crystal  symmetry  case  theory  remark  result  lab value
(110) Fe2CoNi surface  P4/mmm  thickness t = 6.8 Å  WC  doubtful: it includes the strain energy of another functional's geometry  surface energy per unit area 2.74 J m⁻²  -
In2NCl  Pmn21  2D sheet, 2-layer stack  HSE06@PBE  -  calculated bandgap energy 1.81 eV  -
In3Ga2AsSb4  R3m  -  PET-OMAD-S (machine-learned potential)  -  E_form -0.07 eV atom⁻¹  -
Hg3B2O6  R-3c  2D sheet, 1L nanosheet  DFT (LDA)  -  ionization potential (IP) 6.65 eV  -
Y3Al2  P42/mnm  (100) surface, 4.1 Å film  DFT (r2SCAN)  -  work function φ 3.17 eV  -
Ge2Si  P3m1  arsenic substituting for silicon (As_Si) (site 1 of 2), biaxial ε∥ = +4.5% in (0001) ({111} in cubic indices), 1/8 substitution  PW91  doubtful: it includes the strain energy of another functional's geometry  ΔE_sub 0.17 eV  -
(110) VPtNi surface  Pmmm  thickness t = 8.5 Å  DFT (PBEsol)  -  work function φ 5.14 eV  -
Sn3SiO8  P2/m  -  DFT (r2SCAN)  -  E_form -2.02 eV atom⁻¹  -
(001) Nb3CN2 surface  Immm  thickness t = 18.8 Å  DFT (PBE)  -  work function φ 3.35 eV  -
MgCdZn4O6  P3m1  neutral Zn vacancy (site 3 of 4), 36-atom cell, from the pure elements  DFT (LDA)  -  formation energy E_f 5.77 eV  -
In2SeS  P3m1  2D sheet, 3-layer stack  PBE+D3  -  electron effective mass m* 0.17 m₀  -
K3LiGe4  Pnma  barium substituting for potassium (Ba_K) (16-fold site), substitution level 1/12  DFT (PBEsol)  -  ΔE_sub -0.25 eV  -
(10-10) Zr3Te2S surface  R32  thickness t = 5.5 Å  HSE03  -  work function φ 3.75 eV  -
Al3PAs2  Imm2  -  hybrid DFT (HSE06)  -  calculated largest spacing between adjacent energy levels near the Fermi level 2.172 eV; calculated E_gap (HOMO-LUMO) 2.172 eV  -
Sn2SiGe3  P3m1  -  DFT (r2SCAN)  -  calculated E_gap (HOMO-LUMO) 0.072 eV  -
WS2  -  sheet, under +1.2% of biaxial strain in its plane  DFT (PBE)  -  ionization potential (IP) 5.74 eV  -
MgCd3Zn2O6  P3m1  neutral vacant cadmium site (Va_Cd) (site 3 of 3), 36-atom simulation cell  DFT (r2SCAN)  -  calculated E_gap (HOMO-LUMO) 0.000 eV  -
antifluorite Mg2Sn  Fm-3m  (111) surface, 3.9 Å film  DFT (r2SCAN)  -  CBM depth below vacuum 3.10 eV  -
(001) ZrAs2 surface  Pnma  thickness t = 4.5 Å  DFT (PBE)  doubtful  DOS near EF (about ±0.2 eV) 0.126 states/eV per atom  -
(11-20) CdZnS2 surface  P3m1  thickness t = 7.9 Å  PBEsol+D3(BJ)  -  surface energy per unit area 0.66 J m⁻²  -
ZnSiN2  R3m  (11-20) surface, 9.2 Å film  SevenNet-l3i5 (machine-learned potential)  -  surface energy per unit area 1.03 J m⁻²  -
BaSrTi2O6  Cm  -  rigid-ion Morse (force field)  doubtful  volume per atom 12.4 Å³/atom  -
(0001) 4H-Ge surface  P63/mmc  H-passivated thin film, t = 13.3 Å  DFT (PBE)  -  surface energy referenced to the bulk and molecular H2 0.239 J m⁻²  -
CoAgCuPd  P3m1  -  DFT (PBE)  -  DOS near EF (about ±0.4 eV) 0.778 states/eV per atom; spin polarization near EF -59.81 %; maximum atom-resolved spin moment 1.857 Bohr magnetons  -
WNbGeSi3  Pm  -  DFT (PBEsol)  -  DOS near EF (about ±0.4 eV) 0.259 states/eV per atom  -
ZrSSe  R3m  -  PBE+D3(BJ)  -  lattice constant a 3.589 Å; c-axis length 18.37 Å; calculated density 4.916 g/cc; avg. NN distance rNN 2.610 Å; average interlayer distance d 6.122 Å  -
Al3P2As  P3m1  -  PBE+D3(BJ)  -  electron effective mass m* 0.33 m₀  -
β-MoSi2  P6222  -  PET-MAD-S 1.6 (machine-learned potential)  -  volume per atom 13.2 Å³/atom  MoSi2 (I4/mmm): volume = 13.42 Å³/atom (diffraction)
chalcopyrite CuInSe2  -  -  DFT (LDA)  -  calculated E_gap (HOMO-LUMO) 0.021 eV  -
BiRuO3  R3c  lead substituting for bismuth (Pb_Bi), substitution level 1/6  DFT (LDA)  -  DOS near EF (about ±0.4 eV) 0.678 states/eV per atom  -
KAlGeO4  P31c  gallium substituting for germanium (Ga_Ge), substitution level 1/6  DFT (PBEsol)  -  total magnetic moment per cell 1.001 Bohr magnetons; maximum atom-resolved spin moment 0.149 Bohr magnetons  -
rock-salt ZnO  -  -  DFT (PBE)  -  volume per atom 10.1 Å³/atom  ZnO (P63mc): volume = 11.90 Å³/atom (298 K, diffraction)